At the DFT (LDA) level, cinnabar-type mercury selenide (-1.5% biaxial strain in the (11-20) plane) shows an average volume per atom of 23.8 Å³ per atom. As measured, unstrained HgSe (F-43m) has a volume of 28.15 Å³/atom (diffraction).
According to DFT (r2SCAN), IrRhPt₁₀ in I4/mmm (+1.5% biaxial strain in the (001) plane) has an average volume per atom of 15.2 Å³ per atom.